Simulation summary

[Stillinger-Weber (force field)] HgSe in Cmc21, orthorhombic: shear modulus (Hill average) = 18.83 GPa, Young's modulus (Hill average) = 50.37 GPa, Poisson's ratio (Hill average) = 0.337, longitudinal speed of sound in a polycrystal = 3.050 km/s, transverse speed of sound in a polycrystal = 1.511 km/s, elastic Debye temperature = 166.0 K; vs measured: HgSe (F-43m): shear modulus 14.8 GPa (isotropic average of measured elastic constants), Poisson's ratio 0.361 (isotropic average of measured elastic constants), Debye temperature 151 K (from elastic constants, 10 MHz pulse-echo elastic constants)